{"compound": "CsLiS(11-20) slab", "space_group": "P63/mmc", "system": "4.3 Å film", "method": "r²SCAN", "⟨d_NN⟩ [Å]": 2.603, "separation of the film's two opposite outermost atomic planes [Å]": 2.944, "closest atom–atom distance [Å]": 2.171}
{"compound": "AlCuO4Sn", "space_group": "Imma", "method": "LDA", "V/N [Å3/atom]": 10.8}
{"compound": "lithium metasilicate(110) slab", "space_group": "Cmc21", "system": "4.6 Å film", "method": "HSE06@PBE", "calculated direct band gap [eV]": 5.965}
{"compound": "CsCl-type CsAu", "space_group": "Pm-3m", "method": "PET-OMAD-S (machine-learned potential)", "V/N [Å3/atom]": 36.0, "measured": "volume = 38.71 Å³/atom (diffraction)"}
{"compound": "Al2As3In2N", "space_group": "P3m1", "method": "PBEsol", "remark": "doubtful: the cell and its end members may not have kept one structure", "formation energy referenced to the P3m1 phases of InAlN2 and InAlAs2 [meV/atom]": 173.8}
{"compound": "Cd2MgSeTe2(010) slab", "space_group": "Cm", "system": "11.2 Å film", "method": "PBE", "valence band maximum below the vacuum level [eV]": 5.58}
{"compound": "α-cristobalite germanium dioxide", "method": "PBE", "calculated band gap [eV]": 2.88, "measured": "GeO2 (amorphous): optical gap = 5.63 eV"}
{"compound": "Al5BN4P2", "space_group": "P3m1", "system": "sulfur-for-phosphorus substitution (3-fold site), 1 in 8", "method": "PBE+D3", "remark": "doubtful: it includes the strain energy of another functional's geometry", "substitution energy E_sub [eV]": 0.87}
{"compound": "CCdSiTe(11-20) slab", "space_group": "P3m1", "system": "5.8 Å film", "method": "PBEsol", "CBM depth below vacuum [eV]": 4.52}
{"compound": "As2BaSrZn(11-20) slab", "space_group": "P3m1", "system": "8.7 Å film", "method": "PBE+D3(BJ)", "remark": "doubtful: it includes the strain energy of another functional's geometry", "surface energy σ [J m-2]": 0.51}
{"compound": "Mo2Sn6W", "space_group": "C222", "method": "PBE", "Voigt–Reuss–Hill shear modulus [GPa]": 70.01, "Young's modulus E in the Hill approximation [GPa]": 177.1, "ω_max(Γ) of the simulation cell [cm^-1]": 205.3, "formation energy referenced to the P6222 phases of MoSn2 and WSn2 [meV/atom]": -2.812, "ν_H": 0.265, "polycrystalline longitudinal elastic wave velocity v_l [km s⁻¹]": 4.657}
{"compound": "Ta3CN2", "space_group": "Imm2", "method": "PBEsol", "lattice parameter along the a axis [Å]": 5.822, "b [Å]": 9.003, "lattice constant c [Å]": 5.257, "ρ [g/cm3]": 14.05, "⟨d_NN⟩ [Å]": 2.086, "closest atom–atom distance [Å]": 2.036}
{"compound": "PtSnTe4(110) slab", "space_group": "Imma", "system": "11.4 Å film", "method": "PBEsol", "remark": "doubtful: the gap is so narrow that the bands may be crossed or inverted", "calculated direct band gap [eV]": 0.077}
{"compound": "AgCd", "space_group": "Pm-3m", "system": "(110) surface, 11.7 Å film", "method": "r2SCAN+D3(BJ)", "DOS within ~0.2 eV of E_F [states/eV per atom]": 0.357}
{"compound": "C4GePbSi4Sn2", "space_group": "Cm", "method": "PET-OMAD-S (machine-learned potential)", "remark": "doubtful: the cell and its end members may not have kept one structure", "formation energy referenced to the Cm phases of GeSi2C2Sn and PbSi2C2Sn [meV/atom]": 24.80}
{"compound": "Ag2Al5", "space_group": "R-3m", "system": "(11-20) surface, 5.7 Å film", "method": "PBEsol", "remark": "doubtful: the cells may differ in a second way, such as a distortion that only some of them made, so their differences needn't come from the stated change", "⟨d_NN⟩ [Å]": 2.640, "separation of the film's two opposite outermost atomic planes [Å]": 4.150, "closest atom–atom distance [Å]": 2.615}